Relaxed structures from a DFT study of Ce on B's site in BAs (F-43m)

They can include metastable forms and reference structures, such as a clean host or a free molecule. Learned potentials proposed many of the starting structures, and made any amorphous part.

A periodic cell (As27B26Ce, net moment 1 μB), relaxed in DD-RSH-CAM:
54
Lattice="-7.1767 0 7.1767 0 7.1767 7.1767 -7.1767 7.1767 0" pbc="T T T"
Ce -7.196 7.199 0.901
As -3.587 3.591 3.53
As -5.983 5.984 3.57
As -8.37 8.375 3.578
B -2.4 2.406 4.745
B -4.776 4.778 4.742
B -7.175 7.178 4.778
As -6.002 3.588 5.905
As -3.587 6.004 5.904
As -10.765 8.354 5.906
As -8.348 10.771 5.908
As -8.379 5.975 5.952
As -5.971 8.383 5.952
B -4.771 2.411 7.005
B -2.404 4.774 7.005
B -7.164 4.783 7.14
B -9.572 7.189 7.14
B -4.778 7.168 7.14
B -7.185 9.575 7.14
As -8.365 3.586 8.318
As -10.768 5.986 8.319
As -5.977 5.981 8.333
As -8.373 8.376 8.332
As -3.581 8.37 8.319
As -10.764 10.768 8.277
As -5.982 10.771 8.317
As -12.569 8.964 8.807
As -8.959 12.569 8.808
B -9.563 4.789 9.528
B -4.791 4.794 9.536
B -7.175 7.179 9.526
B -9.56 9.563 9.534
B -4.785 9.568 9.528
B -7.191 2.462 9.605
B -11.9 7.16 9.596
B -2.453 7.196 9.604
B -7.157 11.898 9.597
As -8.367 5.984 10.719
As -5.981 8.372 10.719
As -10.71 8.366 10.77
As -8.361 10.71 10.771
As -13.165 10.827 10.777
As -10.821 13.167 10.777
B -7.166 4.807 11.932
B -9.555 7.186 11.92
B -4.8 7.17 11.929
B -11.953 9.578 11.942
B -7.182 9.555 11.925
B -9.572 11.955 11.942
As -8.382 8.377 13.051
As -10.762 10.766 13.135
As -13.151 13.163 13.072
B -9.559 9.562 14.288
B -11.964 11.969 14.289

A periodic cell (As27B26Ce, charge -1, net moment 2 μB), relaxed in DD-RSH-CAM with forces of up to 0.14 eV/Å left:
54
Lattice="-7.1767 0 7.1767 0 7.1767 7.1767 -7.1767 7.1767 0" pbc="T T T"
Ce -7.24 7.231 0.905
B -0.021 2.465 2.443
B -7.143 4.728 2.421
As -3.585 3.59 3.525
As -5.976 5.984 3.565
As -8.371 8.378 3.585
B -4.769 4.783 4.744
B -2.405 2.404 4.75
B -7.171 7.176 4.788
As -6.004 3.589 5.902
As -3.585 6.009 5.899
As -10.768 8.349 5.905
As -8.345 10.774 5.909
As -8.37 5.975 5.951
As -5.976 8.38 5.952
B -4.768 2.415 7.001
B -2.406 4.781 7.004
B -7.165 4.781 7.147
B -9.569 7.184 7.141
B -4.775 7.173 7.142
B -7.184 9.575 7.147
As -8.363 3.586 8.319
As -10.765 5.979 8.315
As -5.981 5.98 8.325
As -8.365 8.374 8.323
As -3.578 8.369 8.317
As -10.766 10.767 8.275
As -5.976 10.77 8.318
As -12.573 8.959 8.802
As -8.969 12.559 8.818
B -9.563 4.786 9.526
B -4.793 4.794 9.534
B -7.174 7.177 9.527
B -9.555 9.561 9.526
B -4.779 9.568 9.527
B -11.892 7.154 9.59
B -2.467 7.194 9.614
As -8.361 5.984 10.713
As -5.98 8.367 10.713
As -10.709 8.363 10.759
As -8.354 10.715 10.762
As -13.169 10.826 10.778
As -10.828 13.166 10.779
B -7.163 4.811 11.942
B -9.557 7.185 11.911
B -4.806 7.166 11.936
B -11.946 9.575 11.942
B -7.18 9.557 11.919
B -9.574 11.952 11.945
As -8.387 8.384 13.032
As -10.759 10.762 13.13
As -13.157 13.167 13.095
B -9.559 9.56 14.293
B -11.955 11.963 14.295

A periodic cell (As27B26Ce, charge -3), relaxed in DD-RSH-CAM:
54
Lattice="-7.1767 0 7.1767 0 7.1767 7.1767 -7.1767 7.1767 0" pbc="T T T"
Ce -6.444 6.445 0.129
B -2.467 0.085 2.459
B -0.084 2.475 2.452
As -6.032 6.033 3.548
As -3.614 3.617 3.574
As -8.428 8.427 3.6
B -4.733 0.078 4.805
B -2.442 2.436 4.835
B -0.084 4.74 4.809
B -9.541 4.786 4.771
B -4.831 4.825 4.757
B -7.209 7.22 4.774
B -4.799 9.554 4.765
As -6.007 3.622 5.958
As -8.392 6.004 5.964
As -3.622 6.013 5.958
As -10.801 8.406 6.015
As -6.01 8.395 5.957
As -8.412 10.801 6.013
B -4.787 2.482 7.196
B -11.766 4.622 7.159
B -7.197 4.817 7.177
B -2.489 4.786 7.195
B -9.573 7.214 7.186
B -4.822 7.202 7.178
B -7.214 9.572 7.183
As -10.745 6.004 8.328
As -3.6 8.404 8.349
As -6.008 10.761 8.312
As -8.407 3.603 8.35
As -6 6.002 8.366
As -8.382 8.378 8.37
As -10.807 10.798 8.363
As -13.104 8.676 8.526
As -8.666 13.104 8.518
B -9.584 4.81 9.576
B -4.823 4.81 9.581
B -11.97 7.232 9.567
B -7.186 7.187 9.593
B -9.585 9.587 9.554
B -4.813 9.597 9.554
B -7.238 11.972 9.566
As -10.758 8.362 10.749
As -8.358 10.755 10.74
As -8.383 5.977 10.777
As -5.979 8.384 10.767
As -13.232 10.762 10.754
As -10.753 13.218 10.758
B -9.565 7.205 11.962
B -7.2 9.574 11.956
As -12.537 12.536 12.502
As -8.281 8.286 13.145
As -10.634 10.653 13.124
B -9.477 9.49 14.333

A periodic cell (As27B26Ce, charge -2, net moment 1 μB), relaxed in DD-RSH-CAM with forces of up to 0.42 eV/Å left:
54
Lattice="-7.1767 0 7.1767 0 7.1767 7.1767 -7.1767 7.1767 0" pbc="T T T"
Ce -6.445 6.46 0.17
B -2.464 0.084 2.453
B -0.082 2.473 2.455
As -6.03 6.03 3.549
As -3.616 3.616 3.566
As -8.422 8.427 3.595
B -4.726 0.083 4.797
B -2.439 2.437 4.827
B -0.085 4.736 4.806
B -9.548 4.786 4.766
B -4.824 4.824 4.757
B -7.212 7.214 4.775
B -4.787 9.553 4.767
As -6.011 3.616 5.957
As -8.39 6.009 5.964
As -3.616 6.009 5.957
As -10.796 8.412 6.01
As -6.008 8.392 5.963
As -8.411 10.797 6.008
B -4.785 2.483 7.191
B -7.199 4.812 7.176
B -2.481 4.781 7.189
B -9.573 7.216 7.183
B -4.81 7.2 7.175
B -7.218 9.572 7.182
As -10.759 6.012 8.321
As -3.599 8.405 8.35
As -6.014 10.76 8.315
As -8.403 3.603 8.351
As -6 6 8.37
As -8.378 8.38 8.37
As -10.799 10.798 8.358
As -13.094 8.678 8.53
As -8.668 13.089 8.526
B -9.594 4.811 9.56
B -4.809 4.81 9.582
B -11.967 7.237 9.573
B -7.187 7.186 9.599
B -9.584 9.584 9.558
B -4.809 9.598 9.554
B -7.237 11.965 9.572
As -8.355 10.754 10.749
As -8.386 5.981 10.773
As -10.756 8.36 10.751
As -5.978 8.386 10.769
As -13.226 10.764 10.761
As -10.753 13.224 10.753
B -9.568 7.204 11.961
B -7.202 9.563 11.962
As -12.551 12.56 12.499
As -10.654 10.658 13.125
As -8.282 8.275 13.15
B -9.486 9.491 14.326
B -11.794 11.802 14.328

A periodic cell (As27B26Ce, charge +1), relaxed in DD-RSH-CAM:
54
Lattice="-7.1767 0 7.1767 0 7.1767 7.1767 -7.1767 7.1767 0" pbc="T T T"
Ce -0.54 0.541 0.641
B -7.113 4.691 2.442
B -4.688 7.115 2.445
As -3.567 3.571 3.553
As -5.966 5.968 3.569
As -8.343 8.347 3.599
B -2.38 2.384 4.76
B -4.763 4.765 4.761
B -7.149 7.153 4.78
As -5.974 3.578 5.943
As -3.576 5.974 5.943
As -10.744 8.35 5.942
As -8.344 10.749 5.943
As -8.362 5.97 5.958
As -5.966 8.365 5.958
B -4.711 2.439 7.098
B -2.435 4.712 7.099
B -7.15 4.781 7.145
B -4.776 7.154 7.145
B -9.552 7.168 7.16
B -7.164 9.555 7.16
As -8.342 3.595 8.325
As -10.744 5.959 8.335
As -5.967 5.972 8.344
As -3.588 8.348 8.326
As -8.358 8.361 8.345
As -5.956 10.748 8.334
As -10.758 10.761 8.325
As -12.721 8.627 8.622
As -8.632 12.719 8.628
B -9.551 4.762 9.545
B -7.162 7.167 9.541
B -9.551 9.555 9.545
B -4.759 9.556 9.544
B -4.779 4.783 9.552
B -14.296 9.623 9.613
B -9.619 14.303 9.615
As -8.349 5.958 10.725
As -5.954 8.355 10.724
As -10.743 8.348 10.753
As -8.342 10.746 10.751
As -13.143 10.817 10.798
As -10.814 13.147 10.8
B -9.602 7.132 11.865
B -11.951 9.559 11.949
B -7.13 9.605 11.864
B -9.554 11.954 11.947
B -14.338 11.999 11.985
B -11.994 14.343 11.985
As -8.544 8.546 12.768
As -10.795 10.8 13.127
As -13.242 13.253 13.211
B -9.599 9.605 14.267
B -11.99 11.995 14.325
